hexagonal close-packed zinc, [11$\bar{2}$0] axis strained uniaxially by +1.2% by GGA-PBEsol => phonon-limited resistivity at 300 K 5.8 μΩ cm; vs observed: unstrained Zn (hcp, P63/mmc): resistivity 5.9 μΩ cm (293 K)
Ta$_{3}$Nb in P4/mmm by GGA-PBEsol => phonon-limited resistivity at 300 K 14.4 μΩ cm
hexagonal titanium diboride, +2.4% strain along the [1$\bar{1}$00] axis, no transverse cell relaxation by r²SCAN => phonon-limited resistivity at 300 K 7.6 μΩ cm; vs observed: unstrained TiB2 (C32 hexagonal, P6/mmm): resistivity 9 μΩ cm
HfVWC2 in R3m by GGA-PBEsol => phonon-limited resistivity at 300 K 20.2 μΩ cm
WTaN$_{2}$ in P$\bar{6}$m2 by GGA-PBEsol (remark: doubtful) => phonon-limited resistivity at 300 K 28.4 μΩ cm
Cr3Si-type AlMo$_{3}$ by GGA-PBEsol => phonon-limited resistivity at 300 K 19.5 μΩ cm; vs observed: resistivity 45.9 μΩ cm (293 K)
RuMoWTa in F$\bar{4}$3m by r²SCAN => phonon-limited resistivity at 300 K 46.3 μΩ cm
Al$_{3}$NiAg in P3m1 by GGA-PBEsol => phonon-limited resistivity at 300 K 6.3 μΩ cm
rock-salt ScP in Fm-3m by GGA-PBEsol => phonon-limited resistivity at 300 K 12.3 μΩ cm
C15 ZrMo2 in Fd-3m, at 5 GPa by r²SCAN => phonon-limited resistivity at 300 K 12.3 μΩ cm
TiZr$_{3}$N$_{4}$ in Pm$\bar{3}$m by GGA-PBEsol => phonon-limited resistivity at 300 K 17.2 μΩ cm
TaTiN$_{2}$ in P$\bar{3}$m1 by GGA-PBEsol => phonon-limited resistivity at 300 K 23.2 μΩ cm
In$_{2}$Au in Fm$\bar{3}$m by GGA-PBEsol => phonon-limited resistivity at 300 K 7.7 μΩ cm; vs observed: resistivity 6.3 μΩ cm (273 K)
B11 AgZr in P4/nmm by r²SCAN => phonon-limited resistivity at 300 K 16.2 μΩ cm
B2 ruthenium aluminide by r²SCAN => phonon-limited resistivity at 300 K 6.9 μΩ cm; vs observed: resistivity 14.3 μΩ cm (polycrystal, 300 K, van der Pauw)
MoTaCS in P3m1 by GGA-PBEsol => phonon-limited resistivity at 300 K 31.3 μΩ cm
aluminum in Fm$\bar{3}$m, [001] axis strained uniaxially by -1% by r²SCAN => phonon-limited resistivity at 300 K 2.1 μΩ cm; vs observed: unstrained Al (fcc, Fm-3m): resistivity 2.7 μΩ cm (bulk)
Nb$_{2}$TiCN$_{2}$ in P$\bar{6}$m2 by GGA-PBEsol => phonon-limited resistivity at 300 K 34.0 μΩ cm
1T-palladium ditelluride, -1.2% (0001) biaxial strain by GGA-PBEsol => phonon-limited resistivity at 300 K 17.7 μΩ cm; vs observed: unstrained PdTe2 (CdI2 type, P-3m1): resistivity 60 μΩ cm (ceramic, 300 K, electrical resistivity)
CsCl-type RuSc by GGA-PBEsol => phonon-limited resistivity at 300 K 7.8 μΩ cm
TiP-type zirconium monoarsenide in P6$_{3}$/mmc, -1% (0001) biaxial strain by GGA-PBEsol (remark: doubtful: the k-mesh, or the interpolation on it, may be too coarse) => phonon-limited resistivity at 300 K 29.2 μΩ cm; vs observed: unstrained ZrAs (P63/mmc): resistivity 393 μΩ cm (powder, 300 K, four-lead)
AlCu$_{2}$Ru in F$\bar{4}$3m, fixed NiCu$_{2}$Al cell by r²SCAN => phonon-limited resistivity at 300 K 6.6 μΩ cm
AuCd-type PtMo, +2.25% (010) biaxial strain, out-of-plane dimension fixed by GGA-PBEsol => phonon-limited resistivity at 300 K 24.1 μΩ cm
Nb2MoRu in P4/mmm by GGA-PBEsol => phonon-limited resistivity at 300 K 13.0 μΩ cm